Simulation summary

LuSe in F-43m by LDA -> cell volume per atom 28.4 Å3/atom [experiment: LuSe (Fm-3m): volume 21.67 Å³/atom (diffraction)]
BP in P63/mmc by WC -> average DOS within approximately ±0.2 eV of the Fermi level 0.271 states/eV per atom, mean carrier speed at the Fermi energy 10.47 10⁵ m/s, relative energy vs. the sphalerite-type polymorph 1146 meV/atom
SnGe13 in Cm by PBE -> E_form 0.02 eV atom⁻¹
BaSnO2S in P4/mmm by LDA (remark: doubtful) -> average DOS within approximately ±0.2 eV of the Fermi level 0.110 states/eV per atom
RuRh2Co3 in P3m1 by MACE-MPA-0 (machine-learned potential) (remark: without LO-TO splitting) -> maximum zone-center phonon frequency (no LO-TO splitting) 261 cm^-1
ordered Sn0.25Si0.75O2 in Immm by rigid-ion Morse (force field) -> frequency of the lowest Γ-point optical mode (negative values denote imaginary frequencies) -207.3 cm^-1
Na2S in P63/mmc by LDA -> electron band mass 0.22 m_e
AlFeO3 in R3c by r2SCAN (remark: not the ground state) -> theoretical density 4.691 g/cm³, average nearest-neighbor distance ⟨dNN⟩ 1.889 Å, cell length a 4.928 Å, length of lattice vector c 13.21 Å, mean Al-site bond distance (CN = 6) 1.917 Å
ordered Si2.5Ge0.5P4 in Pm, +3% biaxial strain parallel to (010) by PBE -> d_max from Ge to its first coordination shell 2.435 Å, out-of-plane strain normal to (010) -0.883 %
spinel Ni3O4 by r2SCAN (remark: doubtful: it includes the strain energy of another functional's geometry) -> E_form -0.93 eV atom⁻¹
LaNbO4 in I41/a, +0.75% biaxial strain parallel to (001) by PBE (remark: doubtful) -> hole effective mass (harmonic mean over directions) 2.342 m_e
Li4WO4 in I4/m by CHGNet 0.3.0 (machine-learned potential) -> frequency of the lowest Γ-point optical mode (negative values denote imaginary frequencies) 111.3 cm^-1
Sc2AlIn3N6 in P1 by GW (G0W0@PBE) -> calculated bandgap energy 2.44 eV
TaNbAsP in Cm by SevenNet-l3i5 (machine-learned potential) -> bulk modulus K 184 GPa
ZrS2, sheet by LDA (remark: without LO-TO splitting) -> maximum zone-center phonon frequency (no LO-TO splitting) 345 cm^-1
ScGa2AlN4 in P-42m by PET-OMat-S (machine-learned potential) (remark: without LO-TO splitting) -> maximum zone-center phonon frequency (no LO-TO splitting) 676 cm^-1